{"compound": "Fe₃ReSi₂", "space_group": "P-3m1", "method": "DFT (r2SCAN)", "largest atomic moment [μB]": 2.75, "magnetisation [T]": 0.00, "size of the spin polarisation at Fermi level [%]": 0.0, "lead of parallel spins over the best other order [meV per magnetic atom]": -72.3}
{"compound": "Au₂Cu₂GdMg₄", "space_group": "I4/mmm", "method": "DFT (r2SCAN)", "net moment [μB/atom]": 0.00}
{"compound": "LiO₆OsW", "space_group": "P312", "method": "DFT (r2SCAN)", "net moment [μB/atom]": 0.00}
{"compound": "AgGeLi₂O₄", "space_group": "P4/nmm", "method": "hybrid DFT (HSE06)", "band gap by HSE06 [eV]": 1.16}
{"compound": "TaRu", "space_group": "P4/mmm", "measured": "density = 14.83 g/cm³ (L1_0)", "method": "DFT (PBE)", "density [g/cm³]": 14.64, "energy above competing phases [meV/atom]": -61, "cohesive energy [eV/atom]": 7.75, "states at Fermi level [per eV per atom]": 1.02}
{"compound": "Rb2AgF4", "space_group": "Cmce", "method": "DFT (r2SCAN)", "density [g/cm³]": 4.37, "energy above competing phases [meV/atom]": -4}
{"compound": "lithium manganese dioxide", "space_group": "I-42d", "method": "DFT (r2SCAN)", "net moment [μB/atom]": 0.00}
{"compound": "AlMnZn", "space_group": "I4mm", "method": "DFT (r2SCAN)", "energy of formation [eV/atom]": -0.14}
{"compound": "nickel dihydroxide", "space_group": "Cm", "method": "r2SCAN+U+rVV10", "net moment [μB/atom]": 0.00}
{"compound": "AgBiCs₂", "space_group": "P6₃/mmc", "method": "HSEsol", "density [g/cm³]": 5.78, "energy above competing phases [meV/atom]": 101}
{"compound": "Ga3AlO6", "space_group": "Cm", "measured": "Al0.5Ga1.5O3 (alloy, monoclinic beta, C2/m): band gap = 5.15 eV (film, XPS energy loss onset)", "method": "hybrid DFT (HSE06)", "calculated least direct gap [eV]": 4.65}
{"compound": "CuNa₂Se₄Ta", "space_group": "I222", "method": "hybrid DFT (HSE06)", "volume [Å³/atom]": 31.6}